DFT results

PBE gives SrMgI4 (R-3m) an a-axis lattice constant of 5.982 Å, a lattice parameter c of 23.27 Å, a D<sub>calc</sub> of 4.279 g/cc and a nearest-neighbor distance averaged over all atoms of 3.028 Å. MACE-MPA-0 (machine-learned potential) predicts that hexagonal WP (P-6m2, #187) has a heat of formation of -0.33 eV per atom. PBE predicts that HfSn2GeSb4 (#8) has a D<sub>calc</sub> of 5.506 g/cc, a nearest-neighbor distance averaged over all atoms of 2.746 Å, an a-axis lattice constant of 12.07 Å, a lattice constant b of 8.020 Å, a lattice parameter c of 7.199 Å and a ∠(a, c) of the conventional cell of 122.4 degrees. revPBE gives tetragonal VWO<sub>5</sub> (I4mm, #107) (on the lattice of HfWO5) a total magnetic moment per atom of 0.14 μB/atom. PBEsol gives orthorhombic RuAg (Cmmm, #65) a cell volume per atom of 15.1 Å3/atom. r2SCAN predicts that Ta4AlTe4Se4 (F-43m) has a D<sub>calc</sub> of 7.927 g/cc, a nearest-neighbor distance averaged over all atoms of 2.557 Å, an a-axis lattice constant of 10.97 Å and an average nearest-neighbor distance at the 4-coordinate Al site of 2.579 Å. PBEsol gives trigonal LaScO<sub>3</sub> (P3m1, #156) (at 8 GPa) a calculated band gap of 3.66 eV. Measurements on LaScO3 (Pnma) at ambient pressure find a band gap of 6.0 eV (onset of optical conductivity). PET-MAD-S 1.6 (machine-learned potential) predicts that tetragonal SrAl<sub>4</sub> (I4/mmm, #139) (-1.5% uniaxial strain along [001]) has a lowest zone-center optical phonon frequency (negative if imaginary) of 87.54 cm⁻¹. SevenNet-l3i5 (machine-learned potential) predicts that greenockite (CdS) (-0.8% uniaxial strain along [11-20]) has a cell volume per atom of 26.2 Å3/atom. Experimentally, unstrained CdS (P63mc) has a volume of 25.12 Å³/atom (diffraction). vdW-DF-cx predicts that orthorhombic LiSe<sub>2</sub>NbO<sub>7</sub> (Cmcm, #63) has a cell volume per atom of 13.2 Å3/atom. PBE gives trigonal CaMn<sub>2</sub>As<sub>2</sub> (P-3m1, #164) (-2% biaxial strain in the (0001) plane) a highest spin moment of any atom of 3.516 μ_B, an elastic strain energy of 6.366 meV atom⁻¹ and an average in-plane stress (tensile positive) of -2.292 GPa. PBE+D3 gives monoclinic Ga<sub>8</sub>Te<sub>3</sub>Se<sub>3</sub>S<sub>2</sub> (Pm, #6) (+2.25% shear strain between [100] and [010]) a harmonic average of the effective mass of holes over crystal directions of 0.223 m0. Tersoff (force field) gives β-GaN (+2.4% biaxial strain in the (110) plane) an elastic strain energy of 15.37 meV atom⁻¹ and an average in-plane stress (tensile positive) of 8.791 GPa. PET-OMat-S (machine-learned potential) predicts that orthorhombic Ta<sub>2</sub>O<sub>5</sub> (Pmm2, #25) (+2% biaxial strain in the (001) plane) has an elastic strain energy of 12.21 meV atom⁻¹ and an average in-plane stress (tensile positive) of 7.763 GPa. PBEsol gives orthorhombic In<sub>2</sub>GaP<sub>3</sub> (Imm2, #44) (-0.8% uniaxial strain along [010]) (remark: without LO-TO splitting) a highest phonon wavenumber at q = 0 (without LO–TO splitting) of 363 cm⁻¹. PBEsol gives monoclinic Mg<sub>6</sub>ZnO<sub>7</sub> (C2/m, #12) (+1% biaxial strain in the (100) plane) a conduction-band effective mass of 0.33 m0. PBEsol gives tetragonal SiC<sub>3</sub> (P-4m2, #115) (+4.5% biaxial strain in the (001) plane, other dimensions held) an elastic strain energy of 60.71 meV atom⁻¹ and an average in-plane stress (tensile positive) of 25.31 GPa. PBE predicts that tetragonal HfTiSiGeO<sub>8</sub> (I-4m2, #119) has a harmonic average of the effective mass of holes over crystal directions of 2.176 m0. PBE+D3(BJ) predicts that trigonal WMoS<sub>3</sub>Se (P3m1, #156) (at 2 GPa) has a cell volume per atom of 17.3 Å3/atom. LDA gives a 2D sheet of Si<sub>3</sub>H (+1% biaxial strain in its plane) an out-of-plane distance between the outermost atoms of 9.994 Å, a minimum first-shell distance around H of 1.507 Å and a maximum first-shell bond length around hydrogen of 1.507 Å. PBE predicts that HfGeO4 (Cmmm) has a harmonic average of the effective mass of holes over crystal directions of 1.720 m0. PBE gives orthorhombic Cu<sub>3</sub>CoNi<sub>2</sub>P<sub>3</sub> (Amm2, #38) (-1% biaxial strain in the (010) plane) (remark: doubtful) a (010) out-of-plane strain of 1.204 %. PBE gives hexagonal LuCo<sub>4</sub>B (P6/mmm, #191) a total magnetic moment per atom of 0.64 μB/atom. In experiments on it, the saturation moment per atom is 0.357 μB. r2SCAN predicts that KNa4CuSb2 (R-3m) (remark: doubtful: it includes the strain energy of another functional's geometry) has a heat of formation of -0.47 eV per atom.